compound & space group & system & theory & remark & result & experimental value \\
\hline
Rh-Pt-Pd-Ga compound RhPtPd$_{2}$Ga$_{2}$ & - & (110) film, about 7 Å thick (on the ordered crystal's own axes), with Al for the outermost Ga & SG4 & - & electron work function 4.6 eV & - \\
InGaAs$_{2}$ (indium gallium arsenide) & - & (110) film, about 8 Å thick, with P for the outermost As & hybrid DFT (HSE06) & - & calculated minimum direct band gap 1.808 eV & - \\
Sc$_{2}$Pd$_{8}$Te (scandium palladium telluride) & P4/mmm, No. 123 & Ta at the Sc position, 1 in 6 & DFT (r2SCAN) & - & ΔE$_{sub}$ 1.6 eV & - \\
Nb-Mo-Pt-Al compound NbMo$_{2}$Pt$_{4}$Al$_{4}$ & Cm, No. 8 & neutral Pt vacancy (next to 2 Al, 2 Mo, 2 Nb and 6 Pt), 33-atom cell & DFT (r2SCAN) & doubtful: the average over energy may be far from the value at the Fermi level itself, and can even change the other way & DOS near E$_{F}$ (about ±0.4 eV) 0.600 states/eV per atom & - \\
TaNi$_{9}$Sb$_{2}$ (tantalum nickel antimonide) & P4/mmm, No. 123 & W at the Ta position, 1 in 4 & DFT (r2SCAN) & - & ΔE$_{sub}$ 1.5 eV & - \\
Mn-Ga compound MnGa$_{12}$ & Im-3, No. 204 & (001) surface plane, 3.7 Å film & PBEsol+DMFT & - & largest persistent d-electron local moment in the paramagnet 3.313 μB; maximum instantaneous local moment of a d shell 3.499 μB & - \\
Na$_{2}$LiPSe$_{4}$ & I-4, No. 82 & (100) surface plane, 3.6 Å film & hybrid DFT (HSE06) & - & ionization energy 6.1 eV & - \\
KLaS2 & R-3m & (11-20) surface, 4.2 Å film & DFT (LDA) & - & conduction band minimum below the vacuum level 2.1 eV & - \\
Pt5Pd3 & R-3m & neutral Pd vacancy, 32-atom cell & DFT-PBEsol & - & DOS near E$_{F}$ (about ±0.4 eV) 1.538 states/eV per atom & - \\
Mo-Ni-Cu compound MoNiCu$_{2}$ & P4mm, No. 99 & - & DFT (r2SCAN) & - & DOS near E$_{F}$ (about ±0.4 eV) 0.643 states/eV per atom & - \\
Mg-Hf-Zr-Ag compound MgHfZrAg & P4mm, No. 99 & - & DFT (LDA) & - & DOS near E$_{F}$ (about ±0.2 eV) 0.519 states/eV per atom; avg. Fermi velocity v$_{F}$ 4.223 10⁵ m/s & - \\
Hf$_{2}$TaGe$_{2}$ (hafnium tantalum germanide) & P4/mbm, No. 127 & (100) surface plane, 10.3 Å film & optB86b-vdW & - & calculated energy band gap 0.0 eV & - \\
tantalum disilicide & P3$_{1}$12, No. 151 & Nb at the Si position, 1 in 18 & r2SCAN+D3(BJ) & - & DOS near E$_{F}$ (about ±0.4 eV) 0.314 states/eV per atom & - \\
ZrPd$_{7}$As$_{2}$ (zirconium palladium arsenide) & Fmmm, No. 69 & Pt at the Pd position (12-fold site), 1 in 21 & DFT (r2SCAN) & - & ΔE$_{sub}$ -0.4 eV & - \\
Pd-Ni-Cu compound PdNiCu$_{2}$ & R-3m, No. 166 & (11-20) surface plane, 6.5 Å film & DFT (r2SCAN) & - & magnetization M 0.2 Bohr magnetons per atom & - \\
PdCoO$_{2}$ delafossite & - & Li at the Co position, 1 in 7 & r2SCAN+rVV10 & - & DOS near E$_{F}$ (about ±0.4 eV) 0.423 states/eV per atom; spin polarization ratio near the Fermi energy -20.17 %; maximum site-projected spin moment 0.089 μB & - \\
Sc-Ti-Ga compound Sc$_{2}$TiGa$_{9}$ & P4/mmm, No. 123 & neutral Ga vacancy (site 2 of 4), 24-atom cell & DFT-PBEsol & - & DOS near E$_{F}$ (about ±0.4 eV) 0.386 states/eV per atom & - \\
sodium hydrogen fluoride & Pnnm, No. 58 & (001) surface plane, 5.2 Å film & hybrid DFT (HSE06) & - & film thickness (nucleus to nucleus) 3.390 angstrom; shortest nearest-neighbor distance 1.130 angstrom & - \\
Pd-Au-Ag compound Pd$_{4}$Au$_{4}$Ag & I4/mmm, No. 139 & (100) surface plane, 8.4 Å film & rev-vdW-DF2 & - & electron work function 5.4 eV & - \\
CaZn$_{2}$GaSi (calcium zinc gallium silicide) & - & (100) film, about 8 Å thick (on the ordered crystal's own axes), with Ba for the outermost Ca & DFT (r2SCAN) & - & DOS near E$_{F}$ (about ±0.2 eV) 0.295 states/eV per atom & - \\
Na$_{2}$AlBS$_{4}$ & C2, No. 5 & - & MACE-MPA-0 (machine-learned potential) & - & average volume per atom 20 Å³ per atom & - \\
InGaAl4As6 & No. 8 & - & r2SCAN+D3(BJ) & - & calculated energy band gap 1.5 eV & - \\
SrIrO4 & C2/c & (001) surface, 5.1 Å film & MGGAC & - & calculated energy band gap 0.0 eV & - \\
MnV$_{2}$Co$_{6}$Ge$_{3}$ (manganese vanadium cobalt germanide) & Immm, No. 71 & - & DFT (r2SCAN) & - & theoretical density 8.606 g/cm3; average nearest-neighbor distance 2.458 angstrom; lattice parameter along the a axis 4.060 angstrom; lattice constant b 5.684 angstrom; length of lattice vector c 12.18 angstrom; mean nearest-neighbour (NN) distance of manganese for a coordination number of 8 2.511 angstrom & - \\
RbScTe$_{2}$ (rubidium scandium telluride) & P6$_{3}$/mmc, No. 194 & (11-20) surface plane, 6.4 Å film & GAM & - & ionization energy 3.9 eV & - \\
Sr$_{2}$NiGe (strontium nickel germanide) & R3m, No. 160 & Si at the Ge position, 1 in 7 & DFT-PBEsol & - & DOS near E$_{F}$ (about ±0.4 eV) 0.854 states/eV per atom & - \\
Hf6In2N & P-3m1 & - & DFT-PBEsol & - & bulk modulus K 128 GPa & - \\
rhombohedral holmium oxide fluoride & - & - & DFT (r2SCAN) & - & enthalpy of formation -4.2 eV/atom & formation enthalpy = -4.21 eV/atom (powder, 298 K, oxide melt drop solution calorimetry) \\
monoclinic CaGe$_{2}$O$_{5}$ & - & K at the Ca position, 1 in 4 & vdW-DF2 & doubtful: it includes the strain energy of another functional's geometry & ΔE$_{sub}$ 5.2 eV & - \\
V2Sn2SSe7 & Cm & P substituting for Se (site 5 of 7), 7.14% P & DFT-PBEsol & - & DOS near E$_{F}$ (about ±0.4 eV) 0.538 states/eV per atom; spin polarization ratio near the Fermi energy 27.43 %; M$_{tot}$ per cell 1.425 μB; maximum site-projected spin moment 0.863 μB & - \\
Y2ScInN4 & Pmm2 & P substituting for N (next to 3 In, 2 Sc and 1 Y), 1 in 16 & hybrid DFT (HSE06) & doubtful: it includes the strain energy of another functional's geometry & ΔE$_{sub}$ 1.7 eV & - \\
BeZnTe$_{2}$ (beryllium zinc telluride) & - & (010) film, about 8 Å thick ({11-20} on the underlying hexagonal axes), with S for the outermost Te & HISS & - & calculated energy band gap 3.6 eV & - \\